Calculated properties

1. CuO14S2Te2Y2 in P-1: r2SCAN electron occupation of the 4d subshell per yttrium atom 1.1, occupied Y 4d band centre relative to the VBM -4.33 eV, electron occupation of the 3d subshell per copper atom 9.2, occupied Cu 3d band centre relative to the VBM -1.90 eV, electron occupation of the 5s subshell per tellurium atom 1.4, occupied Te 5s band centre relative to the VBM -8.60 eV
2. LaSTeTl in R-3m: r2SCAN+rVV10 average Bader charge of Tl 0.39 e, average Bader charge of La 1.87 e, average Bader charge of Te -1.00 e, average Bader charge of S -1.26 e
3. C17H16N2O in P1: r2SCAN+rVV10 H–O nearest-neighbor distance 0.97 Å, H–N nearest-neighbor distance 1.02 Å, C–H nearest-neighbor distance 1.08 Å, C–N nearest-neighbor distance 1.15 Å, minimum C–C interatomic distance 1.39 Å
4. B6Co12Pr in R-3m: r2SCAN ωp 2.72 eV, root mean square (RMS) electron velocity on the Fermi surface 2.24 ×10⁵ m/s, interconnect figure of merit ρλ 17.7 ×10⁻¹⁶ Ω m², ωp,min 2.41 eV, max. plasma freq. 2.87 eV, product of bulk resistivity and mean free path (ρ0λ) along the optimal axis 17.5 ×10⁻¹⁶ Ω m²
5. Au11BaGe in C2/m: r2SCAN abs(CQ) for Ge 47.2 MHz, highest-frequency Ge NQR line 7.82 MHz
6. Pt2Si2Y in I4/mmm: r2SCAN ωp 5.23 eV, root mean square (RMS) electron velocity on the Fermi surface 5.81 ×10⁵ m/s, interconnect figure of merit ρλ 11.1 ×10⁻¹⁶ Ω m², ωp,min 4.81 eV, max. plasma freq. 5.97 eV, product of bulk resistivity and mean free path (ρ0λ) along the optimal axis 8.99 ×10⁻¹⁶ Ω m²
7. IrSnV6 in Pm-3: r2SCAN partial DOS of V 3d states at EF per eV and V atom 0.97, partial DOS of Ir 5d states at EF per eV and Ir atom 0.37, partial DOS of Sn 5s states at EF per eV and Sn atom 0.027, partial DOS of Sn 5p states at EF per eV and Sn atom 0.11
8. Al4CuPd3Sr2 in P-4m2: r2SCAN resistivity–mean free path product along the worst axis 23.0 ×10⁻¹⁶ Ω m²
9. In3Se4Sn in I4/mmm: r2SCAN+rVV10 density of electronic states at εF 0.42 per eV per atom
10. ZrSnS4 in Pmn21: r2SCAN+SOC r2SCAN gap with SOC 0.42 eV
11. BaF22Ru2Xe5 in Fmmm: r2SCAN mh* (∥ c) 7.1 m_0, hole effective mass along [100] 9.4 m_0
12. Na3MoO4Cl in P4/nmm: r2SCAN shifted to the HSE06 gap direct absorption edge (α = 1 μm⁻¹) 6.05 eV, calculated absorption onset energy minus bandgap 0.16 eV, direct absorption edge (α = 10 μm⁻¹) 6.18 eV, direct contribution to the absorption coefficient at 589 nm 0.00 per μm, photovoltaic efficiency limit of a 0.5 μm film from direct optical transitions 0.0 %
13. HfIrMgPt in I-4m2: r2SCAN partial DOS of Hf 5d states at EF per eV and Hf atom 0.34, partial DOS of Ir 5d states at EF per eV and Ir atom 0.16, partial DOS of Pt 5d states at EF per eV and Pt atom 0.11
14. Tb5O4(SeO3)2Cl3 in C2/m: r2SCAN shifted to the HSE06 gap n(589 nm) at 27° from c 1.87, index of refraction for b-polarized light (589 nm) 1.93, n (λ = 589 nm, E at 27° to a) 1.98
15. Sr2NiRh4Sn3 in P-4m2: r2SCAN magnitude of ms(Ni) with SOC 0.73 Bohr magnetons
16. Mg2CoCr3S8 in R-3m: r2SCAN m* of holes parallel to the (001) plane 5.1 m_0, mh* (∥ c) 4.9 m_0
17. Au3Cu4Pd2 in C2/m: r2SCAN Fermi-level DOS including spin-orbit effects 0.32 per eV per atom
18. Pt8Ti in I4/mmm: r2SCAN imaginary part of the interband dielectric function at 0.5 eV 96, imaginary part of the interband dielectric function at 0.75 eV 62, imaginary part of the interband dielectric function at 1 eV 53, imaginary part of the interband dielectric function at 1.25 eV 40, imaginary part of the interband dielectric function at 1.5 eV 40, imaginary part of the interband dielectric function at 2 eV 30
19. Cs3O5Rb3Zn2 in Cm: r2SCAN energy above hull (E_hull) 14 meV/atom, cohesion energy 3.01 eV per atom, ρ_calc 4.64 g/cm3
20. C12H19Cl3N2O in P1: r2SCAN+rVV10 E(VB) − E(VB−1) 0.01 eV
21. NS2Sc6 in P21/c: r2SCAN mean atomic volume 18.0 A^3/atom
22. MoNiP2 in P63/mmc: r2SCAN reflectance (λ = 450 nm) 51 %, reflectance (λ = 550 nm) 48 %, reflectance (λ = 633 nm) 49 %, reflectance (λ = 650 nm) 49 %
23. CoF2 in Pnma: r2SCAN+U Néel temperature TN 20 K, mean-field transition temperature TMF 30 K, Curie–Weiss temperature -26 K, magnon energy bandwidth 5.5 meV, maximum spin-wave velocity 1.6 km s⁻¹; vs experiment: CoF2 (P42/mnm): Néel temperature 38 K (by inelastic neutron scattering, on a powder); CoF2 (rutile, P42/mnm): Curie-Weiss temperature -50 K (Curie-Weiss fit above about 50 K)
24. Rb2S2 in Immm: r2SCAN+rVV10 minimum S–S interatomic distance 2.12 Å, Rb–S nearest-neighbor distance 3.32 Å
25. ordered Ba0.5Sr0.5CuSF in P4mm: r2SCAN shifted to the HSE06 gap refractive index at 589 nm (E ⊥ c) 2.38, refractive index nc at 589 nm 2.21
26. ZrTi2In in P4/mmm: r2SCAN mean local plus induced spin moment per Ti atom 1.62 Bohr magnetons
27. SrZnOSe in P212121: HSE06 calculated electronic band gap 3.36 eV
28. Mn7O48P12Sb in P1: r2SCAN+U electron occupation of the 3p subshell per phosphorus atom 1.0, barycentre of the filled part of the P 3p band referenced to the Fermi energy -5.18 eV, electron occupation of the 2p subshell per oxygen atom 5.0, barycentre of the filled part of the O 2p band referenced to the Fermi energy -2.97 eV
29. NaNpO4Rb2 in P2/m: r2SCAN μ_Np 1.73 Bohr magnetons
30. Cd2H2Mg3O6 in P-3m1: r2SCAN+rVV10 E(VB) − E(VB−1) 0.00 eV
31. Br8K3NiTl3 in R-3m: r2SCAN+U+rVV10 mean atomic volume 36.1 A^3/atom
32. PuB2C in R-3m: r2SCAN reflectance (λ = 450 nm) 42 %, reflectance (λ = 550 nm) 44 %, reflectance (λ = 633 nm) 44 %, reflectance (λ = 650 nm) 44 %